The point defect In$_\text{Si}$ (next to 2 Mo, 6 Si and 4 Ti) in titanium molybdenum silicide (TiMoSi$_{2}$) in Pmm2, orthorhombic (1 out of 16) was studied in PBEsol (remark: doubtful: it includes the strain energy of another functional's geometry), where its substitutional energy equals 1.68 eV.

The (110) face of silica (SiO$_{2}$) in C222$_{1}$, orthorhombic (4.4 Å thin film) was studied in SCAN, where its ionization potential (IP) equals 8.78 eV. When SiO2 (amorphous) is measured, the ionisation energy is 9.4 eV.

ZrHfCN in P4/mmm, tetragonal was studied in PBE, where its lowest zone-center optical phonon frequency (negative if imaginary) equals 180.5 cm^-1.

The (11-20) surface of PdGa2Al2Ge in R3m (4.3 Å film) was studied in PBE (remark: doubtful: it includes the strain energy of another functional's geometry), where its surface formation energy equals 0.79 J/m2.

Within SCAN, ordered Hf$_{0.25}$Zr$_{0.75}$Si$_{2}$ in C222, orthorhombic is found to have a density of states within about 0.4 eV of the Fermi energy of 0.317 states/eV per atom.

Within PBE, the (010) surface of Bi4PO4Cl in C2/m (3.9 Å film) is found to have a CBM depth below vacuum of 3.43 eV.

Within MACE-MPA-0 (machine-learned potential), the neutral point defect V$_\text{S}$ (next to 3 Cr) in molybdenum chromium sulfide (MoCrS$_{4}$) in P$\bar{6}$m2, hexagonal (24-atom cell, chemical potentials of the pure elements) (remark: doubtful: it includes the strain energy of another functional's geometry) is found to have an E$_{form}$ of 0.92 eV.

Within PBE+D3(BJ), the point defect In$_\text{Zn}$ (site 2 of 2) in ordered Mg$_{0.25}$Cd$_{0.25}$Zn$_{0.5}$S in R3m, rhombohedral (1 out of 8) (remark: doubtful: it includes the strain energy of another functional's geometry) is found to have a substitutional energy of 1.48 eV.

Within PBE, the Pt-Pd-Sn compound PtPdSn$_{8}$ in C222, orthorhombic is found to have a density of states within about 0.2 eV of the Fermi energy of 0.358 states/eV per atom.

Within PBEsol, hafnium monosilicide (HfSi) in P6$_{3}$/mmc, hexagonal is found to have an average volume per atom of 19.5 Å³/atom. In experiments on HfSi (Pnma), the volume is 16.97 Å³/atom (diffraction).

Within PBEsol, the (11$\bar{2}$0) face of aluminum bismuth oxide (AlBiO$_{3}$) in R$\bar{3}$, rhombohedral (7.6 Å thin film) is found to have a mean NN distance of 1.917 Å, a slab thickness between the outermost nuclei of 6.823 Å and a minimum distance between any two atoms of 1.763 Å.

Within PBE, TiBrCl in P4/nmm, tetragonal is found to have an E$_{f}$ of -1.03 eV atom⁻¹.

Within PBEsol, the point defect In$_\text{Zn}$ (site 1 of 2) in 4H-zinc sulfide (with 25% indium) is found to have a unit-cell edge length a of 3.825 Å, a c-axis length of 13.41 Å, an average bond length at the dopant site (4 nearest neighbors) of 2.644 Å and a relative change in volume per atom of 10.35 %.

Within r2SCAN, a (001) film of Cu (about 7 Å thick) is found to have a work function φ of 4.49 eV.

Within PBEsol, the (010) face of ordered NiGe$_{0.5}$Si$_{0.5}$ in Pmc2$_{1}$, orthorhombic (5.6 Å thin film) is found to have a surface formation energy of 2.20 J/m2.

The (100) surface of CsFe2SiAs in I4mm (3.7 Å film) was studied in PBE, where its theoretical bandgap equals 0.00 eV.

Within PBE+rVV10L, tungsten rhenium selenide (WReSe$_{4}$) in Cm, monoclinic is found to have a density of states within about 0.2 eV of the Fermi energy of 0.383 states/eV per atom.

The (11-20) surface of InGaPAs in R3m (6.2 Å film) was studied in HSE06, where its CBM depth below vacuum equals 4.44 eV.

Within r2SCAN+D3(BJ), scandium vanadium nitride (Sc$_{2}$VN$_{3}$) in P$\bar{3}$m1, trigonal is found to have an E$_{f}$ of -1.92 eV atom⁻¹.

Within PBEsol, the (110) face of B2 rhodium aluminide (10.6 Å thin film) is found to have a density of states within about 0.2 eV of the Fermi energy of 0.361 states/eV per atom.

Within rev-vdW-DF2, iron selenide (FeSe) in P4/nmm, tetragonal (remark: doubtful) is found to have an average volume per atom of 18.2 Å³/atom. In experiments on it, the volume is 19.65 Å³/atom (293 K, diffraction).

The point defect P$_\text{As}$ in indium arsenide (InAs) (1 out of 16) was studied in LDA (remark: doubtful: it includes the strain energy of another functional's geometry), where its substitutional energy equals -0.01 eV.

Within rev-vdW-DF2, an isolated sheet of In$_{6}$Se$_{5}$S in Cm, monoclinic (1L nanosheet) is found to have a CBM effective mass of 0.19 m_e.

ordered Si$_{0.875}$Ge$_{0.125}$ in P$\bar{4}$3m, cubic was studied in r2SCAN, where its theoretical widest band gap in the vicinity of the Fermi level equals 0.590 eV and its theoretical energy of the lowest unoccupied state relative to the highest occupied state equals 0.590 eV.